{"compound": "Ba2NiF6", "space_group": "I4/mmm", "method": "r2SCAN+rVV10", "calculated bandgap [eV]": 3.25}
{"compound": "NaS2Y", "space_group": "R-3m", "method": "r2SCANh", "net magnetic moment μ [μB/atom]": 0.00}
{"compound": "CeNi5P3", "space_group": "Cmcm", "method": "r²SCAN", "max. atomic moment [μ_B]": 0.83, "absolute value of the spin polarization at EF [%]": 0.0}
{"compound": "AuCsTe", "space_group": "Pmma", "method": "HSE", "calculated minimum direct energy gap [eV]": 1.82}
{"compound": "CuPt7", "space_group": "Fm-3m", "method": "GGA-PBE", "compression modulus [GPa]": 238}
{"compound": "BLa3O6", "space_group": "Amm2", "method": "r²SCAN", "net magnetic moment μ [μB/atom]": 0.00}
{"compound": "H3MnPd", "space_group": "C2/c", "method": "r²SCAN", "ρ [g cm⁻³]": 6.54, "energy relative to the most stable decomposition products [meV/atom]": 192, "crystal binding energy relative to isolated atoms [eV/atom]": 2.89, "electronic density of states at the Fermi level N(EF) [per eV per atom]": 0.13}
{"compound": "RuTh", "space_group": "Pnma", "method": "r²SCAN", "ρ [g cm⁻³]": 12.36, "energy relative to the most stable decomposition products [meV/atom]": 43, "crystal binding energy relative to isolated atoms [eV/atom]": 6.62, "electronic density of states at the Fermi level N(EF) [per eV per atom]": 0.49}
{"compound": "Ba3Fe2O9Ru", "space_group": "R3m", "method": "r²SCAN", "max. atomic moment [μ_B]": 3.71, "magnetisation μ0M [T]": 0.00, "E(lowest non-FM order) − E(FM) [meV per magnetic atom]": -70}
{"compound": "Rb2Te3", "space_group": "Pmmn", "method": "r²SCAN", "net magnetic moment μ [μB/atom]": 0.00}
{"compound": "AgHS", "space_group": "P2_13", "method": "HSE", "calculated bandgap [eV]": 2.82}
{"compound": "EuYTiO5", "space_group": "P21/m", "system": "temperature: 300", "method": "PET-OMat, anharmonic (SCPH), on a structure that the potential relaxed and DFT didn't", "static ω_min in the supercell (SCPH, ML potential, T = 300 K) [cm^-1]": 41, "lowest cell-doubling ω_static (SCPH, 300 K, MLIP) [cm^-1]": 41, "σ^A (300 K, SCPH, MLIP, incl. zero-point motion)": 0.23, "MLIP-based SCPH lattice vibrational free energy at room temperature [meV/atom]": 29.8, "dynamical stabilization temperature (SCPH, machine-learned potential) [K]": 0.0}
{"compound": "FeMnZr", "space_group": "Imma", "method": "r²SCAN", "net magnetic moment μ [μB/atom]": 1.21}
{"compound": "B2NbTc", "space_group": "Amm2", "method": "r²SCAN", "net magnetic moment μ [μB/atom]": 0.00}
{"compound": "Ni3Sb", "space_group": "I4/mmm", "system": "no spin", "method": "r²SCAN", "ρ [g cm⁻³]": 9.85, "crystal binding energy relative to isolated atoms [eV/atom]": 4.21, "electronic density of states at the Fermi level N(EF) [per eV per atom]": 0.779}
{"compound": "FeP4Si4", "space_group": "P1", "method": "r2SCAN+rVV10", "formation energy [eV/atom]": -0.28}
{"compound": "Ba3SeF4", "space_group": "R-3m", "method": "r²SCAN", "optical dielectric constant calculated with r2SCAN": 2.98}
{"compound": "F6GeRb2", "space_group": "P-3m1", "method": "GGA-PBE", "volume [Å3/atom]": 17.1, "experimental value": "volume 15.61 Å³/atom (diffraction)"}
{"compound": "BiCSm3", "space_group": "Pm-3m", "system": "U: 8, valence: 3", "method": "r2SCAN+U, with Sm³⁺ and U = 8 eV", "highest filled 4f level in r2SCAN+U [eV]": -8.0, "position of the lowest unoccupied 4f level (r2SCAN+U) [eV]": 1.0}
{"compound": "NiSb6Ti2", "space_group": "I4/m", "method": "r²SCAN", "net magnetic moment μ [μB/atom]": 0.07}
{"compound": "CrO3Ti", "space_group": "P-1", "method": "r2SCAN+U+rVV10", "ρ [g cm⁻³]": 4.80, "energy relative to the most stable decomposition products [meV/atom]": 23}
{"compound": "C2Ca3N4O", "space_group": "P-3m1", "method": "r²SCAN", "formation energy [eV/atom]": -1.44}
{"compound": "AsBe2CaP", "space_group": "Pnma", "method": "r²SCAN", "ρ [g cm⁻³]": 3.35, "energy relative to the most stable decomposition products [meV/atom]": 30, "crystal binding energy relative to isolated atoms [eV/atom]": 3.97}
{"compound": "F5K2Sb", "space_group": "Cmcm", "method": "r2SCAN+rVV10", "net magnetic moment μ [μB/atom]": 0.00}